DFT results

GGA-PBEsol predicts that Pb5SnSe6 (space group C2/m) has a V/N of 28.0 Å3/atom. SevenNet-0+D3(BJ) (machine-learned potential) gives wurtzite aluminum arsenide a V/N of 22.8 Å3/atom. Experiment gives AlAs (F-43m) a volume of 22.67 Å³/atom (diffraction). PET-MAD-S 1.6 (machine-learned potential) predicts that PdPtSi2 (space group P21/m) (1 + 1 superlattice) has a V/N of 15.0 Å3/atom. PET-OMAD-S (machine-learned potential) gives Y4AlGaN6 (space group P-3m1) (1 + 1 superlattice) a V/N of 12.4 Å3/atom. SevenNet-0 (machine-learned potential) gives Cs2AgAuO2 (space group C2/m) (1 + 1 superlattice) a V/N of 31.8 Å3/atom. PET-OMat-S (machine-learned potential) predicts that cubic cesium lead chloride has a V/N of 37.7 Å3/atom. As measured, it has a volume of 35.22 Å³/atom (diffraction). GGA-PBE predicts that Ni4PtGeSi2 (space group Pmm2) (superlattice, 1/1 stacking) has a V/N of 12.5 Å3/atom. r²SCAN predicts that cubic antiperovskite Sr3GeO (space group Pm-3m) has a V/N of 25.7 Å3/atom. In experiments on Sr3GeO (Pnma), the volume is 25.73 Å³/atom (diffraction). GGA-PBEsol gives Co3Si2 (space group P-6m2) a V/N of 11.5 Å3/atom. GGA-PBEsol predicts that Zn2SeS (space group P3m1) (4 + 4 superlattice) has a V/N of 20.8 Å3/atom. vdW-DF2 gives ordered Hf0.5Ti0.5Si (space group Cmmm) (remark: doubtful: it relaxed to a cell whose proportions differ from the given one's by over 8%) a V/N of 17.6 Å3/atom. GGA-PBE predicts that ordered Hf0.5Ti0.5C (space group P4/mmm) has a V/N of 11.5 Å3/atom.